First-principles data

Formula & Space group & Case & experiment & Functional & Calculated band-gap energy [eV] \\
\hline
Pd6HfSn & Fm-3m & - & - & r²SCAN & 0.0 \\
tetragonal CuAuTiHf & P4mm, #99 & - & - & BEEF-vdW & 0.0 \\
tetragonal CdAg2GeS4 & I-4, #82 & - & CdAg2GeS4 (Pna21): band gap 2.32 eV (UV/vis/NIR diffuse reflectance) & LMBJ & 2.0 \\
rhombohedral HfNaS2 & R-3m, #166 & - & - & HSE06 & 0.0 \\
marcasite-type iron diselenide & Pnnm, #58 & (010)-plane biaxial strain: +3%, cell clamped out of plane & unstrained FeSe2 (orthorhombic, Pnnm): band gap 1.0 eV & HSE06 & 1.6 \\
cubic Sc2GeSe4 & Fd-3m, #227 & - & - & DSH & 1.4 \\
rhombohedral Pb4SSe2Te & R3m, #160 & - & - & r²SCAN & 0.9 \\
rhombohedral Zr2CO & R-3m, #166 & [0001] axis strained uniaxially by +0.5% & - & HSE06 & 0.0 \\